First-principles data

monoclinic ordered Hf0.875Zr0.125Si (space group No. 5) was studied in PBE, where its density of states within about 0.4 eV of the Fermi level equals 0.315 states/eV per atom and its energy of mixing from ZrSi and HfSi in the Cmcm structure equals 0.123 meV/atom.
Within rev-vdW-DF2, the (11-20) surface of TiCuAl (space group P3m1) (4.2 Å film) (remark: doubtful: it includes the strain energy of another functional's geometry) is found to have a surface energy of 1.63 J/m2.
Within PBEsol, a (10-10) slab of CrTe (ca. 10 Å thick, outermost tellurium exchanged for selenium) is found to have a mean distance to the nearest neighbour of 2.710 Å, a height between the outermost atoms of 8.876 Å and a distance from a replaced site to the nearest atom of the rest of the film of 2.648 Å.
Within r2SCAN, arsenic replacing antimony (As_{Sb}) in pyrite-type AuSb2 (1/16 substitution) is found to have a density of states within about 0.4 eV of the Fermi level of 0.400 states/eV per atom.
Within PBE+D3(BJ), hexagonal NbS2TaTe2 (space group No. 187) is found to have a lattice constant a of 3.373 Å and a lattice constant c of 13.06 Å.
Mg substituting for Ti in ZrTiC2 (space group R-3m) (1 in 7) was studied in PBEsol, where its density of states within about 0.4 eV of the Fermi level equals 0.258 states/eV per atom.
The (101) surface of epsilon-TiH2 (space group I4/mmm) (10.2 Å film) was studied in PBE, where its density of states within about 0.2 eV of the Fermi level equals 0.567 states/eV per atom.
Within PBE, the (001) surface of Mg3Zn2O5 (space group Immm) (15.1 Å film) is found to have a mean distance to the nearest neighbour of 2.092 Å, a distance between the film's outermost nuclei of 13.43 Å and a shortest distance between two atoms of 2.029 Å.
Titanium replacing tantalum (Ti_{Ta}) (site 2 of 2) in monoclinic AsNb2P3Ta2 (space group No. 5) (1/8 substitution) was studied in PBE (remark: doubtful: it includes the strain energy of another functional's geometry), where its substitution energy equals -0.22 eV.
Within PBEsol, the (11-20) facet of silver subfluoride (Ag2F) (space group No. 164) (film thickness 7.4 Å) is found to have a mean distance to the nearest neighbour of 2.412 Å, a distance between the film's outermost nuclei of 6.039 Å and a shortest distance between two atoms of 2.393 Å.
Experimentally, CClNPbS (Pnma) has a volume of 20.74 Å³/atom (293 K, diffraction). Within LDA, monoclinic CClNPbS (space group No. 11) is found to have a volume of 19.3 Å³/atom.
the (11-20) hexagonal ordered Hf0.5Zr0.5N surface (space group No. 187) (film thickness 6.3 Å) was studied in PBE (remark: doubtful: it includes the strain energy of another functional's geometry), where its surface energy equals 2.52 J/m2.
the (101) γ-HZr surface (film thickness 5.4 Å) was studied in PBE, where its work function equals 3.88 eV.
Within PBE, the (11-20) surface of PtAgCu3 (space group R3m) (8.2 Å film) (remark: doubtful) is found to have a density of states within about 0.2 eV of the Fermi level of 0.473 states/eV per atom.
Within SevenNet-l3i5 (machine-learned potential), the (010) monoclinic AlInO3 surface (space group No. 9) (film thickness 12.3 Å) is found to have a surface energy of 1.17 J/m2.
Within r2SCAN+SOC, the (001) tetragonal C3HfTa2 surface (space group No. 139) (film thickness 20.2 Å) is found to have a work function of 3.54 eV.
When KNi2Se2 (I4/mmm) is measured, the volume is 20.49 Å³/atom (300 K, diffraction). tetragonal KNi2Se2 (space group No. 139) was studied in PBEsol, where its volume equals 19.2 Å³/atom.
Within r2SCAN+D3(BJ), a neutral sulfur-on-molybdenum antisite defect (S_{Mo}) in trigonal MoS3SeTi (space group No. 156) (24-atom supercell) is found to have a mean outward shift of the defect site's first shell of neighbours of 0.085 Å and a largest shift of a host atom of 0.126 Å.
Within PBE+D3(BJ), an isolated sheet of monoclinic ordered Hf0.5Ti0.5S2 (space group No. 10) (2-layer-thick film) is found to have a cleavage energy of 0.47 J/m2.
Within PBEsol, a neutral oxygen vacancy (V_{O}) in double perovskite Ba2CoO6W (30-atom supercell) is found to have a net spin moment of the cell of 7 μB and a largest spin moment on one atom of 2.363 μB.
Within r2SCAN+rVV10, Cd substituting for Al in C15 CaAl2 (space group Fd-3m) (1 in 32) is found to have a density of states within about 0.4 eV of the Fermi level of 0.473 states/eV per atom.
Cd2SeTe (space group P3m1) was studied in PET-OMat-S (machine-learned potential), where its volume equals 33.1 Å³/atom.
Within PBE, a neutral nitrogen vacancy (V_{N}) (next to 2 B) in monoclinic Al2B3N4P (space group No. 8) (supercell size: 30 atoms, reference: pure elements) (remark: doubtful: it includes the strain energy of another functional's geometry) is found to have a formation energy of 4.18 eV.
Within WC, rhombohedral AsHg2I (space group No. 160) is found to have a density of states within about 0.2 eV of the Fermi level of 0.086 states/eV per atom.